Calculated properties

r2SCAN meta-GGA predicts that NaLi₂Cl₃ (space group Cmc2₁, orthorhombic) has an ε∞ of 2.28, a lowest optical phonon frequency at Γ of 64 1/cm, a top of the phonon spectrum at Γ with the LO–TO correction applied of 425 1/cm and an average polar-mode frequency ⟨ω⟩ of 189 1/cm.
r2SCAN meta-GGA predicts that K₃NaAu₂As₂ (space group C2/m, monoclinic) has an ε∞ of 6.92.
r2SCAN meta-GGA predicts that BaMgPF (space group P4/nmm, tetragonal) has an ε∞ of 5.08, a lowest optical phonon frequency at Γ of 77 1/cm, a top of the phonon spectrum at Γ with the LO–TO correction applied of 379 1/cm, a lowest IR-active phonon frequency of 77 1/cm and a Δn(0) of 0.15.
r2SCAN meta-GGA predicts that TaSbO₄ (space group P2₁/c, monoclinic) has an ε∞ of 4.74, a lowest optical phonon frequency at Γ of 44 1/cm, a top of the phonon spectrum at Γ with the LO–TO correction applied of 843 1/cm and an average polar-mode frequency ⟨ω⟩ of 127 1/cm.
r2SCAN meta-GGA gives high-pressure orthorhombic iron tetraphosphide an ε∞ of 17.28, a minimum optical vibrational frequency of 176 1/cm, a top of the phonon spectrum at Γ with the LO–TO correction applied of 527 1/cm, a refractive index for light polarised along the slowest principal axis of 4.24 and a ⟨Z*⟩(Fe) of -5.83 e.
r2SCAN meta-GGA predicts that TlNi₂S₃ (space group R3̄m, rhombohedral) has an ε∞ of 15.71, a lowest optical phonon frequency at Γ of 41 1/cm and a top of the phonon spectrum at Γ with the LO–TO correction applied of 379 1/cm.
HSE06 hybrid DFT predicts that Al(CN₂)F (space group Pmmm, orthorhombic) has an ε∞ of 2.87, a lowest optical phonon frequency at Γ of 251 1/cm and a top of the phonon spectrum at Γ with the LO–TO correction applied of 2382 1/cm.
DFT (PBEsol) predicts that LiTcO4 (space group Fd-3m) has an ε∞ of 3.00, a lowest optical phonon frequency at Γ of 87 1/cm, a top of the phonon spectrum at Γ with the LO–TO correction applied of 979 1/cm and a width of the negative-permittivity region between 770 and 1250 cm⁻¹ of 57 1/cm.
r2SCAN meta-GGA predicts that α-gallium fluoride has an ε∞ of 2.23, a lowest optical phonon frequency at Γ of 146 1/cm and a top of the phonon spectrum at Γ with the LO–TO correction applied of 666 1/cm.
r2SCAN meta-GGA predicts that BaPdS2 (space group Cmcm) has an ε∞ of 6.84, a lowest optical phonon frequency at Γ of 49 1/cm and a top of the phonon spectrum at Γ with the LO–TO correction applied of 337 1/cm.
DFT (PBEsol) predicts that TeO2 (space group C2/c) has an ε∞ of 4.79, a lowest optical phonon frequency at Γ of 112 1/cm, a top of the phonon spectrum at Γ with the LO–TO correction applied of 688 1/cm and a total width of the hyperbolic bands of 384 1/cm. When TeO2 (alpha, tetragonal paratellurite, P41212) is measured, the electronic permittivity is 5.38 (single crystal, along c, 300 K, FT-IR reflectance).
r2SCAN meta-GGA gives layered lithium cobalt oxide an ε∞ of 6.00, a lowest optical phonon frequency at Γ of 248 1/cm, a top of the phonon spectrum at Γ with the LO–TO correction applied of 686 1/cm and an average polar-mode frequency ⟨ω⟩ of 329 1/cm.
r2SCAN meta-GGA predicts that NaLiBeF₄ (space group Pnma, orthorhombic) has an ε∞ of 1.80, a minimum optical vibrational frequency of 67 1/cm, a top of the phonon spectrum at Γ with the LO–TO correction applied of 976 1/cm and a polar coupling factor 1/ε(∞) − 1/ε(0) of 0.378.
r2SCAN meta-GGA gives Ge₂Sb₂TeSe₂S₂ (space group P3̄m1, trigonal) an ε∞ of 28.32.
r2SCAN meta-GGA gives BeTh(BO₃)₂ (space group C2/c, monoclinic) an ε∞ of 3.44, a lowest optical phonon frequency at Γ of 107 1/cm, a top of the phonon spectrum at Γ with the LO–TO correction applied of 1517 1/cm and an average polar-mode frequency ⟨ω⟩ of 200 1/cm.
r2SCAN meta-GGA predicts that monazite lanthanum phosphate has an ε∞ of 3.34, a lowest optical phonon frequency at Γ of 87 1/cm and a top of the phonon spectrum at Γ with the LO–TO correction applied of 1162 1/cm.
r2SCAN meta-GGA gives NbO2I (space group Ama2) an ε∞ of 6.30.
r2SCAN meta-GGA gives Lu₂(CN₂)Cl₄ (space group C2/m, monoclinic) an ε∞ of 2.86.
r2SCAN meta-GGA gives potassium triselenide (space group Cmc2₁, orthorhombic) an ε∞ of 5.39, a lowest optical phonon frequency at Γ of 50 1/cm and a top of the phonon spectrum at Γ with the LO–TO correction applied of 253 1/cm.
r2SCAN meta-GGA gives RbOsReO8 (space group I-4) an ε∞ of 2.35, a lowest optical phonon frequency at Γ of 31 1/cm and a top of the phonon spectrum at Γ with the LO–TO correction applied of 1023 1/cm.
r2SCAN meta-GGA gives Li2PoF6 (space group P-31m) an ε∞ of 2.55, a lowest optical phonon frequency at Γ of 84 1/cm, a top of the phonon spectrum at Γ with the LO–TO correction applied of 559 1/cm and an average polar-mode frequency ⟨ω⟩ of 207 1/cm.
r2SCAN meta-GGA gives Rb₂Bi₂Cl₅F₃ (space group Amm2, orthorhombic) an ε∞ of 3.41.
HSE06 hybrid DFT gives vacancy-ordered double perovskite cesium hexachlorogermanate an ε∞ of 2.61, a lowest optical phonon frequency at Γ of 46 1/cm and a top of the phonon spectrum at Γ with the LO–TO correction applied of 331 1/cm.
r2SCAN meta-GGA gives BeP2O6 (space group P43212) an ε∞ of 2.45.
r2SCAN meta-GGA gives Cu₂ZnSiTe₄ (space group Pmn2₁, orthorhombic) an ε∞ of 10.20, a lowest optical phonon frequency at Γ of 40 1/cm and a top of the phonon spectrum at Γ with the LO–TO correction applied of 357 1/cm.
r2SCAN meta-GGA gives CsLuO2 (space group I-42d) an ε∞ of 3.17, a lowest optical phonon frequency at Γ of 51 1/cm and a top of the phonon spectrum at Γ with the LO–TO correction applied of 712 1/cm.
r2SCAN meta-GGA gives NaTlO (space group R3m) an ε∞ of 5.91.
r2SCAN meta-GGA predicts that NaMo₂P₄H (space group P2₁/m, monoclinic) has an ε∞ of 16.93.
r2SCAN meta-GGA predicts that lanthanum sulfide bromide (space group P2₁/c, monoclinic) has an ε∞ of 4.88.
HSE06 hybrid DFT gives Ba₂ZnF₆ (space group I4/mmm, tetragonal) an ε∞ of 2.40, a lowest optical phonon frequency at Γ of 53 1/cm and a top of the phonon spectrum at Γ with the LO–TO correction applied of 490 1/cm.
r2SCAN meta-GGA gives RbCdVSe₄ (space group I4̄, tetragonal) an ε∞ of 5.99.
r2SCAN meta-GGA predicts that Na₂Th₂P₃F (space group R3m, rhombohedral) has an ε∞ of 7.78, a lowest optical phonon frequency at Γ of 43 1/cm, a top of the phonon spectrum at Γ with the LO–TO correction applied of 398 1/cm, a lowest IR-active phonon frequency of 43 1/cm and a Δn(0) of 3.18.